Computed values

When AlWMo in I4mm, tetragonal is calculated with DFT (PBEsol), the elastic Debye temperature is 399.6 K. When Ga2AlBN4 in P3m1, trigonal (under 4 GPa) is calculated with HSE06@PBE, the calculated smallest direct gap is 4.548 eV. When ordered Hf0.5Ti0.5Si2 in F222, orthorhombic is calculated with optB88-vdW (remark: doubtful: it includes the strain energy of another functional's geometry), the formation energy is -0.39 eV/atom. We ran DFT (PBEsol) on C14 NbFe2 (+2.25% shear, axes [0001] and [1-100]) and found that its net magnetic moment is 0.72 μB/atom. When niobium(V) oxide (Nb2O5) in Pmm2, orthorhombic (+1% isotropic strain within the (010) plane) is calculated with SevenNet-0 (machine-learned potential), the volume is 13.2 Å³/atom. When unstrained Nb2O5 (C2/c) is measured, the volume is 11.91 Å³/atom (diffraction). We ran DFT (PBE) on Zn3SeTe2 in P3m1, trigonal and found that its elastic Debye temperature is 231.5 K. We ran optB88-vdW on gold diantimonide (AuSb2) in Fm-3m, cubic and found that its volume is 27.3 Å³/atom. Experimentally, AuSb2 (Fm-3m) has a volume of 24.57 Å³/atom (diffraction). When lutetium niobate (LuNbO4) in P2/c, monoclinic is calculated with DFT (r2SCAN), the shortest distance from O to its first shell of neighbours is 1.859 Å and the longest distance from O to its first shell of neighbours is 1.957 Å. We ran DFT (LDA) on TaSi in P63/mmc (at 3 GPa) and found that its volume is 19.6 Å³/atom. We ran LAK on TaNbCN in P4/mmm, tetragonal (+2.4% isotropic strain within the (100) plane) and found that its density of states within about 0.2 eV of the Fermi level is 0.384 states/eV per atom and its mean Fermi velocity is 8.656 10⁵ m/s. When ScAlN2 in C2/m is calculated with mBJ, the calculated band gap is 1.75 eV. When ordered Ge0.3Si0.7 in Cm, monoclinic (+3% shear, axes [001] and [010]) is calculated with GFN1-xTB (tight binding), the energy relative to the unstrained cell is 2.445 meV/atom and the shear stress is 1.151 GPa. We ran DFT (PBEsol) on InGa5N6 in Cm, monoclinic (+1% isotropic strain within the (001) plane) and found that its lattice constant a is 12.10 Å, its lattice constant b is 3.265 Å, its lattice constant c is 7.651 Å, its density is 6.238 g/cm³, its mean distance to the nearest neighbour is 1.961 Å and its shortest distance from N to its first shell of neighbours is 1.919 Å. We ran DFT (PBEsol) on zinc-blende aluminum phosphide (+1% isotropic strain within the (111) plane) (remark: without LO-TO splitting) and found that its highest zone-center phonon frequency is 429 cm-1. When unstrained AlP (zincblende, F-43m) is measured, the zone-centre TO phonon is 439.4 cm⁻¹ (single crystal). We ran TPSS on ordered PtS0.75Se0.75Te0.5 in Pm, monoclinic and found that its density of states within about 0.4 eV of the Fermi level is 0.235 states/eV per atom. We ran DFT (LDA) on Pb4CI4 in I4/mmm, tetragonal and found that its density of states within about 0.2 eV of the Fermi level is 0.283 states/eV per atom. When rhombohedral iron(III) fluoride in R-3c, rhombohedral is calculated with DFT (PBEsol) (remark: not the ground state), the largest spin moment on one atom is 3.951 μB. When it is measured, the ordered moment is 4.45 μB (rhombohedral, for Fe, neutron diffraction). We ran DFT (PBEsol) on MnCoPdNi in Pmm2 (+1% biaxial strain in the (010) plane) and found that its volume is 12.3 Å³/atom. We ran DFT (PBE) on Ba2LaTaO6 in R-3, rhombohedral and found that its volume is 16.6 Å³/atom. We ran PET-MAD-S 1.6 (machine-learned potential) on ordered AlAs0.5Sb0.5 in P-4m2, tetragonal (ε_[110] = -1%, uniaxial) and found that its volume is 26.1 Å³/atom. We ran DFT (PBEsol) on W4Mo3 in Fmmm, orthorhombic (+1% isotropic strain within the (001) plane) and found that its longest distance from Mo to its first shell of neighbours is 2.755 Å and its strain normal to the (001) plane is -0.833 %. We ran MACE-MPA-0 (machine-learned potential) on ordered Co2Hf0.5Zr0.5Si2 in C2/m, monoclinic (+2% equibiaxial strain in (010), other strain components zero) and found that its energy relative to the unstrained cell is 14.16 meV/atom and its mean in-plane stress, positive in tension is 7.927 GPa. We ran optB86b-vdW on ordered W0.5Mo0.5SSe in P3m1, trigonal (-0.75% isotropic strain within the (0001) plane) and found that its calculated band gap is 0.63 eV. Measurements on W0.5Mo0.5SSe (alloy, P63/mmc) find an optical gap of 1.74 eV (nanostructure, UV-Vis absorbance). We ran DFT (r2SCAN) on PbHgSe2 in R-3m, rhombohedral (under 1 GPa) and found that its volume is 26.0 Å³/atom. We ran PET-OMat-S (machine-learned potential) on ordered In0.5Ga0.5P0.5As0.5 in P3m1, trigonal (ε_[0001] = -1%, uniaxial) and found that its volume is 25.0 Å³/atom. We ran PET-OMat-S (machine-learned potential) on Sc2AlN3 in I4/mmm, tetragonal and found that its volume is 10.7 Å³/atom. We ran DFT (PBE) on LaNiCd in Pnma and found that its volume is 22.3 Å³/atom. We ran DFT (PBEsol) on manganese (Mn) in Im-3m, cubic and found that its density is 8.695 g/cm³, its mean distance to the nearest neighbour is 2.389 Å, its lattice constant a is 2.758 Å and its mean distance from the Mn site to its 8 nearest neighbours is 2.389 Å. In experiments on Mn (I-43m), the density is 7.3 g/cm³ (near STP). We ran DFT (PBEsol) on B2 ScCu in Pm-3m and found that its bulk modulus is 99 GPa. When Fe3CoNi2P3 in Amm2, orthorhombic is calculated with PET-OMat-S (machine-learned potential), the volume is 11.0 Å³/atom. We ran DFT (PBE) on Ca2Hg3Ge in R-3m, rhombohedral (ε_[11-20] = +1%, uniaxial) and found that its mean transverse strain is -0.372 %. When Ga4SeS3 in Pm is calculated with DFT (PBEsol), the hole mass (harmonic mean over directions) is 0.563 m_e, the shear modulus (Hill average) is 13.93 GPa, the Young's modulus (Hill average) is 35.59 GPa, the Poisson's ratio (Hill average) is 0.277 and the longitudinal speed of sound in a polycrystal is 3.323 km/s.